Formula & Symmetry & Case & Method & Remark & Result & experiment \\
\hline
triclinic SnHfGe2Si2N8 & P1 & - & HSE06@PBE & - & calculated largest gap near E_F 2.874 eV; calculated electronic gap between occupied and empty levels 2.874 eV & - \\
Sn2ZrS6 & - & 2D sheet & GGA-PBEsol & - & IP 6.57 eV & - \\
K2Au3 & Immm & (100) surface, 9.7 Å film & GGA-PBEsol & doubtful & DOS within ~0.2 eV of E_F 0.172 states/eV per atom & - \\
orthorhombic YLaTe6 & Amm2 & 2D sheet, 1L & PBE+D3(BJ) & doubtful & cleavage energy 0.44 J/m2 & - \\
monoclinic Zr3HfCu2 & Cm & - & GGA-PBEsol & - & DOS within ~0.4 eV of E_F 1.001 states/eV per atom; CuZr2–CuHf2 mixing energy (C2/m endmembers as reference) 2.950 meV per atom & - \\
vacancy-ordered double perovskite HfCs2Cl6 & - & selenium substitutional on chlorine (SeCl), substitution level 1/24 & GGA-PBE & - & calculated largest gap near E_F 2.797 eV; calculated electronic gap between occupied and empty levels 0.000 eV & undoped HfCs2Cl6 (Fm-3m): optical gap = 5.6 eV (powder, photoluminescence excitation maximum of the intrinsic 375 nm emission) \\
shandite (Pb2Ni3S2) & - & - & r²SCAN & - & a 5.632 Å; unit-cell edge length c 13.61 Å & a = 5.576, c = 13.658 Å (β, shandite, 298 K, natural specimen, X-ray diffraction) \\
rhombohedral ZnK4P2 & R-3m & silicon substitutional on phosphorus (SiP), substitution level 1/8 & GGA-PBE & doubtful & cell spin magnetic moment 1 μB & - \\
trigonal GaAlIn2Te4 & P3m1 & - & r²SCAN+D3(BJ) & - & ΔH_f -0.43 eV atom⁻¹ & - \\
(0 1 0)-oriented orthorhombic PdLi2O2 surface & Immm & film thickness 5.7 Å & GGA-PBE & - & electron affinity 3.13 eV & - \\
monoclinic SnHfSiGeO8 & Cm & - & GGA-PBE & - & ω_max(Γ) of the simulation cell 797.8 cm⁻¹ & - \\
TaNbN2 & P-6m2 & (11-20) surface, 8.9 Å film & GGA-PBE & - & DOS within ~0.2 eV of E_F 0.361 states/eV per atom & - \\
hcp Ru & - & - & GGA-PBE & - & a 2.719 Å; unit-cell edge length c 4.295 Å & a = 2.706, c = 4.28 Å (powder, 293 K, X-ray diffraction) \\
monoclinic Al2Ga2InP2As3 & Pm & - & PET-OMAD-S (machine-learned potential) & - & Voigt–Reuss–Hill shear modulus 35.77 GPa; VRH Young's modulus 91.31 GPa; ω_max(Γ) of the simulation cell 431.0 cm⁻¹; Ga3Al2P2As3–In3Al2P2As3 mixing energy (Cm endmembers as reference) 1.820 meV per atom & - \\
RhCo3 & P-6m2 & Pd substituting for Rh, 11.1% Pd & GGA-PBEsol & - & DOS within ~0.4 eV of E_F 1.097 states/eV per atom; DOS spin polarization near E_F -29.96 %; cell spin magnetic moment 49.89 μB; largest local magnetic moment (spin contribution) 1.748 μB & - \\
TaNbB4 & Immm & - & revPBE & doubtful: it includes the strain energy of another functional's geometry & TaB2–NbB2 mixing energy (P6/mmm endmembers as reference) -5.317 meV per atom & - \\
hexagonal AlW3C2 & P63/mmc & - & DFT-LDA & - & ΔH_f 0.08 eV atom⁻¹ & - \\
(0 1 0)-oriented orthorhombic SnSiO4 surface & Cmmm & film thickness 16.1 Å & PW91 & - & electron affinity 5.68 eV & - \\
trigonal Al6Ag3Co & P3m1 & lead substitutional on aluminum (PbAl) (next to 1 Co), substitution level 1/18 & optB88-vdW & - & DOS within ~0.4 eV of E_F 0.296 states/eV per atom & - \\
rhombohedral SnPbSTe & R3m & - & PW91 & doubtful: the gap is so narrow that the bands may be crossed or inverted & calculated lowest direct band-gap energy E_dir 0.151 eV & - \\
SnGeCr2Te6 & - & 2D sheet & DFT-LDA & doubtful: the cell and its end members may not have kept one structure & mixing energy relative to isostructural GeCrTe3 and SnCrTe3 sheets 3.871 meV per atom & - \\
tetragonal InSc2YN4 & P4mm & - & GGA-PBEsol & - & a 3.269 Å; unit-cell edge length c 9.286 Å & - \\
hexagonal WO2 & P63/mmc & 2D sheet, 1L & GGA-PBE & - & IP 6.51 eV & - \\
(11-20)-oriented trigonal GaInNAs surface & P3m1 & film thickness 7.4 Å & r²SCAN & - & calculated VBM–CBM gap 0.37 eV & - \\
Li2TiF6 & P42/mnm & (001) surface, 9.1 Å film & r²SCAN & - & surface energy per unit area 0.31 J/m2 & - \\
YB4 & P4/mbm & (100) surface, 3.5 Å film & GGA-PBE & - & DOS within ~0.2 eV of E_F 0.339 states/eV per atom & - \\
Ba2GeSi & - & film with its surfaces parallel to the (010) planes, ca. 8 Å thick, in the ordered crystal's own setting & GGA-PBEsol & - & electron work function 3.11 eV & - \\
monoclinic TiHf2S6 & C2/m & 2D sheet, 1L & PBE+D3(BJ) & - & conduction-band effective mass 0.54 m₀ & - \\
(0 0 1)-oriented rock-salt VC surface & - & film thickness 4.1 Å & SevenNet-0 (machine-learned potential) & - & surface energy per unit area 1.52 J/m2 & VC (Fm-3m): mean surface energy = 1.35 J/m² \\
rhombohedral ScInNP & R3m & - & GGA-PBE & doubtful: it includes the strain energy of another functional's geometry & ΔH_f -0.61 eV atom⁻¹ & - \\
tetragonal BiOI & P4/nmm & - & DFT-LDA & - & calculated VBM–CBM gap 1.41 eV & band gap = 1.8 eV (PbFCl type, approximate) \\
beta-Ga2O3 & C2/m & (100) surface, 17.9 Å film & GGA-PBE & - & IP 7.13 eV & - \\